Computed values

Compound	Symmetry	Case	Theory	Remark	Volume [Å³/atom]	measured
Al2CS	P-4m2, no. 115	-	PBEsol	-	15.2	-
ordered Cs0.5Rb0.5CdBi	P4mm, no. 99	-	HISS+SOC	-	38.2	-
BaMg2Ag2	I4/mmm, no. 139	-	PET-MAD-S 1.6 (machine-learned potential)	-	26.4	-
AgGeSiAs3	P1, no. 1	-	HSE06	-	23.1	-
GaAlSb2	Pmc21	-	PET-MAD-S 1.6+D3(BJ) (machine-learned potential)	-	28.8	-
TaNb2	Cmcm, no. 63	-	PET-OMAD-S (machine-learned potential)	-	17.6	-
SrRh2P2	P3221, no. 154	-	PBEsol	-	18.0	-
CrNiP	P-62m, no. 189	-	SCAN+rVV10	-	11.7	-
ordered Cs0.5Rb0.5GaO2	I-4, no. 82	-	r2SCAN+D4	-	16.9	-
A15 Cr3Pt	Pm-3n	at 1.5 GPa	r2SCAN+SOC	-	12.4	Cr3Pt (Pm-3n) at ambient pressure: volume 13.03 Å³/atom (diffraction)
orthorhombic SiS2	-	-	LDA	doubtful: it relaxed to a cell whose proportions differ from the given one's by over 8%	22.5	volume 24.65 Å³/atom (diffraction)
Ca2MgO3	P-3m1, no. 164	-	rigid-ion Morse (force field)	-	12.2	-